Calculated properties

| Crystal | Space group | System | Theory | Atomic volume [Å^3/atom] | measured |
|---|---|---|---|---|---|
| Sc$_{2}$GeSb$_{2}$Te$_{7}$ | P$\bar{3}$m1, trigonal | +1% isotropic strain within the (0001) plane | LDA | 28.9 | - |
| WCu2Ni | Pmmm | - | r2SCAN | 12.3 | - |
| tetragonal SiS2 | I-42d | - | MACE-MPA-0 (machine-learned potential) | 23.2 | volume = 21.34 Å³/atom (diffraction) |
| InGaS2 | P3m1 | - | rVV10 | 24.7 | - |
| Au3AsSe4 | P-43m | - | SevenNet-0 (machine-learned potential) | 26.8 | - |
| LaOBr (lanthanum oxybromide) | P4/nmm, tetragonal | - | HSEsol | 20.7 | volume = 21.07 Å³/atom (diffraction) |
| Ta3Mo5 | P4mm | - | PBEsol | 16.1 | - |
| TaVC$_{2}$ (tantalum vanadium carbide) | P4/mmm, tetragonal | - | PBEsol | 10.0 | - |
| NaClF | I4/mmm, tetragonal | - | SevenNet-0 (machine-learned potential) | 18.6 | - |
| V-Pt-Zn compound V$_{6}$PtZn | Pm$\bar{3}$, cubic | - | MS-PBEl | 13.5 | - |
| Be$_{2}$MgSe$_{2}$S | Cc, monoclinic | - | r2SCAN | 18.9 | - |
| ScInGa2N4 | P3m1 | - | PET-OMat-S (machine-learned potential) | 13.6 | - |
| PtTe2 | P-3m1 | -1% uniaxial strain along [11-20] | PET-OMat-S (machine-learned potential) | 26.0 | unstrained PtTe2 (P-3m1): volume = 24.43 Å³/atom (diffraction) |
| ScCo$_{2}$NiC (scandium cobalt nickel carbide) | P4/mmm, tetragonal | - | r2SCAN+rVV10 | 10.9 | - |
| Sc3SnO | Pm-3m | - | WC | 17.1 | - |
| MnNi3S4 | P-43m | -2.25% biaxial strain in the (110) plane | PBEsol | 15.9 | - |
| gray selenium | - | -1% isotropic strain within the (0001) plane | rev-vdW-DF2 | 25.0 | unstrained Se (P3221): volume = 27.10 Å³/atom (diffraction) |
| Hg$_{3}$CdS$_{3}$Te | R3m, rhombohedral | - | HSE12+SOC | 27.7 | - |
| LuCoC$_{2}$ (lutetium cobalt carbide) | Amm2, orthorhombic | - | PET-OMat-S (machine-learned potential) | 11.4 | - |
| CrB-type vanadium monoboride | Cmcm, orthorhombic | [010] axis strained uniaxially by -2.4% | PBEsol | 8.7 | unstrained VB (Cmcm): volume = 9.43 Å³/atom (diffraction) |
| ZrPdAuAl | Imm2 | - | HSE03 | 17.3 | - |
| CoAl5 | Pmmm | - | r2SCAN | 14.3 | - |
| MgPtSi (magnesium platinum silicide) | F$\bar{4}$3m, cubic | - | PET-OMAD-S (machine-learned potential) | 17.3 | - |
| AgPdC$_{4}$N$_{4}$ | Cmcm, orthorhombic | - | r2SCAN+D3(BJ) | 17.5 | - |